First-principles data

PBE run on rhombohedral CsI (R-3) finished: E_form = -1.5 eV/atom [expt.: CsI (Pm-3m): formation enthalpy = -337 kJ/mol, or -1.75 eV/atom (298 K)]
r2SCAN+U+rVV10 run on orthorhombic FeOF (Pmn21) finished: mass density = 4.59 g/cc, energy relative to competing phases = 9 meV atom⁻¹ [expt.: FeOF (rutile, P42/mnm): density = 4.58 g/cm³ (X-ray density, X-ray cell)]
r2SCAN+U run on monoclinic Fe4SiO5(PO4)F (C2) finished: largest atomic magnetic moment = 3.85 μB, saturation magnetisation μ_0M_s = 0.00 T, lowest energy among non-FM spin configurations, referenced to FM = -47 meV per magnetic atom
r²SCAN run on tetragonal Nb3O7 (I-4m2) finished: E_form = -2.8 eV/atom
r²SCAN run on LiVN2 (R3m) finished: volume per atom = 9 A^3/atom
r²SCAN run on hexagonal Tm3Lu3PtBi2 (P-62m) finished: mass density = 11.44 g/cc, total density of states (TDOS) at EF = 0.603 per eV per atom
r2SCAN+rVV10 run on Si2N2H3Cl13 (P1) finished: E_form = -0.8 eV/atom
r²SCAN run on Fe3Al2Si4 (Cmcm) finished: volume per atom = 12 A^3/atom [expt.: volume = 12.81 Å³/atom (293 K, diffraction)]
r²SCAN run on rhombohedral NaEuSe2 (R-3m) finished: E_form = -1.7 eV/atom
r2SCAN+U run on triclinic CuMn12Cl26 (P-1) finished: E_form = -1.5 eV/atom
r2SCAN+rVV10 run on trigonal CsInSn2S6 (P-31m) finished: energy release (−ΔE) on reactive uptake of O2 = 4.27 eV per molecule, O2 uptake by weight in the first reaction step = 12.6 %
the learned potential PET-OMATPES, at its own relaxed structure and not DFT's run on monoclinic NiHf2Te4 (Pm) finished: volume after relaxation with a machine learning potential = 29.39 A^3/atom, ML-potential energy of formation for structures optimised with the same potential = -0.891 eV/atom, energy relative to competing phases from a machine-learning potential at its own optimized geometries = -22 meV atom⁻¹
r²SCAN run on tetragonal YbMn2Si2 (I4/mmm) finished: volume per atom = 17 A^3/atom
r2SCAN+rVV10 run on cotunnite (PbCl2) finished: volume per atom = 26 A^3/atom [expt.: volume = 25.91 Å³/atom (diffraction)]
r2SCAN+rVV10 run on CsAu2Bi (P4/nmm) finished: calculated min. direct gap = 1.36 eV
r2SCAN+rVV10 run on UTiC2 (Pnma) finished: mass density = 10.15 g/cc, cohesion energy = 7.16 eV/atom, total density of states (TDOS) at EF = 0.64 per eV per atom